Computed values

rocksalt scandium monosulfide, P = 7.5 GPa by DFT-PBEsol -> lattice constant a 5.044 Å, density 3.987 g/cm³, mean distance to the nearest neighbour 2.522 Å, shortest distance from S to its first shell of neighbours 2.522 Å, longest distance from S to its first shell of neighbours 2.522 Å, change in volume -5.794 % [experiment: ScS (Fm-3m) at ambient pressure: density = 3.59 g/cm³ (pycnometry); ScS (NaCl type, Fm-3m) at ambient pressure: a = 5.192 Å]
L12 ScPt3 (Pm-3m) by DFT-PBEsol -> lattice constant a 3.953 Å, density 16.95 g/cm³, mean distance to the nearest neighbour 2.795 Å [experiment: a = 3.954 Å (diffraction)]
D022 titanium trialuminide, uniaxially strained by -0.8% along [001] by DFT-PBEsol -> lattice constant a 3.820 Å, lattice constant c 8.487 Å, density 3.454 g/cm³, mean distance to the nearest neighbour 2.701 Å, shortest distance from Ti to its first shell of neighbours 2.701 Å, longest distance from Ti to its first shell of neighbours 2.855 Å [experiment: unstrained TiAl3 (D022, I4/mmm): a = 3.83, c = 8.57 Å; unstrained TiAl3 (I4/mmm): density = 3.4 g/cm³]
KBiS2 (R-3m) by DFT-PBEsol -> lattice constant a 4.090 Å, lattice constant c 22.03 Å, density 4.873 g/cm³, mean distance to the nearest neighbour 2.916 Å [experiment: a = 4.129, c = 22.09 Å (293 K, diffraction)]
Heusler SnAg2Li by DFT-PBEsol -> lattice constant a 6.548 Å, density 8.077 g/cm³, mean distance to the nearest neighbour 2.835 Å [experiment: a = 6.592 Å (293 K, diffraction)]
Ni3Sn-type Mg0.75Cd0.25 by DFT-r2SCAN -> lattice constant a 6.246 Å, lattice constant c 5.037 Å, density 3.616 g/cm³, mean distance to the nearest neighbour 3.089 Å, mean distance from Cd to its 12 nearest neighbours 3.106 Å [experiment: a = 6.26, c = 5.07 Å (DO19)]
CaCd2P2 (P-3m1) by DFT-PBEsol -> lattice constant a 4.252 Å, lattice constant c 6.930 Å, density 5.002 g/cm³, mean distance to the nearest neighbour 2.672 Å [experiment: a = 4.277, c = 7.031 Å (CaAl2Si2 type, X-ray diffraction), density = 4.87 g/cm³ (CaAl2Si2 type, X-ray density, X-ray diffraction)]
hexagonal vanadium diboride by DFT-PBEsol -> lattice constant a 2.983 Å, lattice constant c 2.988 Å, density 5.233 g/cm³, mean distance to the nearest neighbour 1.908 Å [experiment: a = 2.998, c = 3.057 Å (AlB2 type), density = 5.05 g/cm³]
rocksalt lithium bromide, P = 5 GPa by DFT-PBEsol -> lattice constant a 5.181 Å, density 4.147 g/cm³, mean distance to the nearest neighbour 2.591 Å, shortest distance from Li to its first shell of neighbours 2.591 Å, longest distance from Li to its first shell of neighbours 2.591 Å, change in volume -12.16 % [experiment: LiBr (Fm-3m) at ambient pressure: a = 5.49 Å (298 K), density = 3.47 g/cm³ (given as specific gravity)]
rorisite (CaFCl), P = 4 GPa by DFT-PBEsol -> lattice constant a 3.782 Å, lattice constant c 6.587 Å, density 3.331 g/cm³, mean distance to the nearest neighbour 2.494 Å, shortest distance from Ca to its first shell of neighbours 2.303 Å, longest distance from Ca to its first shell of neighbours 2.303 Å [experiment: CaFCl (P4/nmm) at ambient pressure: a = 3.894, c = 6.818 Å]
zinc oxide (ZnO), +2.25% biaxial strain parallel to (0001) by DFT-PBEsol -> lattice constant a 3.304 Å, lattice constant c 5.089 Å, density 5.617 g/cm³, mean distance to the nearest neighbour 1.986 Å, shortest distance from Zn to its first shell of neighbours 1.986 Å, longest distance from Zn to its first shell of neighbours 1.992 Å [experiment: unstrained ZnO (wurtzite, P63mc): a = 3.249, c = 5.207 Å (300 K); unstrained ZnO (zincite, P63mc): density = 5.6 g/cm³]
MoVTiC2 (R3m) by DFT-PBEsol -> lattice constant a 2.994 Å, lattice constant c 21.04 Å, density 6.671 g/cm³, mean distance to the nearest neighbour 2.073 Å
zincblende beryllium selenide, uniaxially strained by +0.75% along [111] by DFT-PBEsol -> lattice constant a 5.143 Å, density 4.296 g/cm³, mean distance to the nearest neighbour 2.225 Å, shortest distance from Be to its first shell of neighbours 2.225 Å, longest distance from Be to its first shell of neighbours 2.234 Å, mean transverse strain -0.126 % [experiment: unstrained BeSe (sphalerite, F-43m): a = 5.139 Å (298 K), density = 4.315 g/cm³]
CsCl-type ruthenium aluminide by DFT-PBEsol -> lattice constant a 2.976 Å, density 8.070 g/cm³, mean distance to the nearest neighbour 2.577 Å, shortest distance from Ru to its first shell of neighbours 2.577 Å, longest distance from Ru to its first shell of neighbours 2.577 Å [experiment: a = 2.992 Å (quoted from Fleischer et al.), density = 7.95 g/cm³ (B2)]
wurtzite InN (P63mc), +3% biaxial strain in the (0001) plane by DFT-PBEsol -> lattice constant a 3.637 Å, lattice constant c 5.561 Å, density 6.716 g/cm³, mean distance to the nearest neighbour 2.175 Å, shortest distance from N to its first shell of neighbours 2.175 Å, longest distance from N to its first shell of neighbours 2.185 Å [experiment: unstrained InN (hexagonal, P63mc): a = 3.533, c = 5.693 Å, density = 6.88 g/cm³ (298 K)]
HfVWC2 (R3m) by DFT-PBEsol -> lattice constant a 3.080 Å, lattice constant c 21.55 Å, density 12.31 g/cm³, mean distance to the nearest neighbour 2.118 Å